Calculated properties

| crystal | space group | case | functional | remark | result | expt. |
|---|---|---|---|---|---|---|
| wurtzite InSb | P6₃mc, no. 186 | - | DFT (PBEsol) | without LO-TO splitting | highest Γ-point phonon frequency 175 cm-1 | InSb (F-43m): highest zone-centre phonon 179.5 cm⁻¹ (300 K, THz-TDS and far-FTIR reflectivity) |
| AuScSe₂ (gold scandium selenide) | P3m1, no. 156 | - | DFT (PBEsol) | - | theoretical density 7.242 g/cc; mean distance to the closest neighbouring atom 2.573 Å; lattice parameter a 3.996 Å | - |
| Zr₄NiGaN₂ (zirconium nickel gallium nitride) | P6̄m2, no. 187 | - | LAK | - | DOS near EF (about ±0.2 eV) 0.693 states/eV per atom | - |
| AlIn₄P₄Sb | Imm2, no. 44 | - | r2SCAN meta-GGA | - | distance from aluminum to the furthest atom in its first coordination sphere 2.428 Å | - |
| intermetallic Hf₃Ga₂ | P4/mbm, no. 127 | (001) in-plane biaxial strain of +2% | HISS | - | computed bandgap 0.0 eV | - |
| Sn₂Si₅C | I4̄, no. 82 | (001) in-plane biaxial strain of +2.4% | HSE06 hybrid DFT | - | computed Eg (direct) 0.714 eV | - |
| Cu₃CdSn₂O₆ (copper cadmium tin oxide) | P4mm, no. 99 | - | rev-vdW-DF2 | doubtful: a missing or small moment may come from starting with too little spin, or none | DOS near EF (about ±0.4 eV) 0.304 states/eV per atom | - |
| CaZnGe | P63/mmc | - | PET-OMAD-S (machine-learned potential) | - | bulk modulus B 53 GPa | - |
| Co4ZnIn3 | P4/mmm | - | PET-OMat-S (machine-learned potential) | - | shear modulus (VRH average) 56.10 GPa; VRH Young's modulus 147.3 GPa; elastic constant C11 170.9 GPa; elastic constant C12 111.2 GPa; elastic constant C13 109.4 GPa; elastic constant C33 176.3 GPa | - |
| CsTlCu2Cl4 | I222 | - | PET-MAD-S 1.6+D3(BJ) (machine-learned potential) | - | formation energy from the elements -1.2 eV per atom | - |
| SnCdBeGeP₄ | I4̄, no. 82 | - | DFT (PBEsol) | - | orientationally averaged effective hole mass (harmonic average) 0.193 m_0 | - |
| Ca₃Nb₂O₈ (calcium niobium oxide) | R3̄m, no. 166 | - | MACE-MPA-0 (machine-learned potential) | - | formation energy from the elements -3.0 eV per atom | - |
| La₂YBiTe₂ (lanthanum yttrium bismuth telluride) | Imm2, no. 44 | +1.2% uniaxial strain parallel to [001] | r2SCAN meta-GGA | - | distance from tellurium to the furthest atom in its first coordination sphere 3.298 Å; mean ε_trans -0.392 % | - |
| MnTiCl₆ (manganese titanium chloride) | R3̄, no. 148 | - | SevenNet-l3i5 (machine-learned potential) | - | volume 24 Å3/atom | - |
| Sn₃S₂Se₂Te₂ | P3m1, no. 156 | - | TM | doubtful: it includes the strain energy of another functional's geometry | formation energy from the elements -0.4 eV per atom | - |
| Ti2Nb2WRu3 | P4mm | - | SevenNet-0 (machine-learned potential) | - | shear modulus (VRH average) 35.52 GPa; VRH Young's modulus 100.8 GPa; elastic constant C11 262.1 GPa; elastic constant C12 185.5 GPa; elastic constant C13 186.0 GPa; elastic constant C33 235.3 GPa | - |
| intermetallic Ag₃Cu₃Ga₂ | Pmmm, no. 47 | - | PET-OMat-S (machine-learned potential) | - | volume 15 Å3/atom | - |
| C5H6O2 | P21/c | at 4.5 GPa | r2SCAN+D3(BJ) | - | computed Eg (direct) 2.826 eV | - |
| LiScZr₂O₆ (lithium scandium zirconium oxide) | R3, no. 146 | - | vdW-DF | - | volume 13 Å3/atom | - |
| intermetallic MgAl₃ | I4/mmm, no. 139 | constrained to the VAl₃ lattice | HSE06 hybrid DFT | - | DOS near EF (about ±0.2 eV) 0.295 states/eV per atom; average vF 14.21 10⁵ m/s | - |
| intermetallic Al₂FeCu₂ | I4/mmm, no. 139 | - | vdW-DF | - | DOS near EF (about ±0.2 eV) 0.397 states/eV per atom | - |
| intermetallic Co₇Al | Fm3̄m, no. 225 | - | DFT (PBEsol) | - | volume 11 Å3/atom | - |
| CdKCl₂Br | P4/mmm, no. 123 | - | BLYP | - | electron effective mass m* 0.19 m_0 | - |
| PbZn2O3 | Immm | - | HSE06 hybrid DFT | - | computed Eg (direct) 2.898 eV; orientationally averaged effective hole mass (harmonic average) 0.716 m_0 | - |
| beta-CoB₄O₇ | - | ferromagnetic | r2SCAN meta-GGA | - | formation energy from the elements -2.4 eV per atom | - |
| NiCs₂IClBr₂ | Pm, no. 6 | - | r2SCAN meta-GGA | - | volume 42 Å3/atom | - |
| BiLu₄SbS₄ | P4/mmm, no. 123 | - | DFT (PBEsol) | - | theoretical density 7.792 g/cc; mean distance to the closest neighbouring atom 2.786 Å; lattice parameter a 4.356 Å; unit cell dimension c 13.02 Å; average Lu-site bond length (4 nearest neighbors) 2.585 Å | - |
| Hf₂OBr₅ | I4/mmm, no. 139 | - | r2SCAN meta-GGA | - | theoretical density 5.036 g/cc; mean distance to the closest neighbouring atom 2.387 Å; lattice parameter a 7.437 Å; unit cell dimension c 9.212 Å; average Br-site bond length (2 nearest neighbors) 2.658 Å | - |
| Sr2FeIr4Ge3 | P-4m2 | +1.5% uniaxial strain along [110], other dimensions held | r2SCAN meta-GGA | - | DOS near EF (about ±0.2 eV) 0.492 states/eV per atom; spin polarization around the Fermi energy -28.60 %; maximum site-projected spin moment 3.257 Bohr magnetons; strain energy 2.662 meV per atom; applied uniaxial stress (σ > 0 for tension) 3.136 GPa | - |
| intermetallic V₆MoFe | P4/mmm, no. 123 | - | DFT (PBEsol) | - | formation energy from the elements -0.1 eV per atom | - |
| MoNi7 | Fm-3m | -4.5% biaxial strain in the (001) plane, other dimensions held | MACE-MPA-0 (machine-learned potential) | - | strain energy 84.09 meV per atom; mean in-plane stress (negative in compression) -30.38 GPa | - |
| Pb₂ZrSnO₆ (lead zirconium tin oxide) | Pmm2, no. 25 | - | HISS | - | computed Eg (direct) 4.548 eV; orientationally averaged effective hole mass (harmonic average) 0.827 m_0 | - |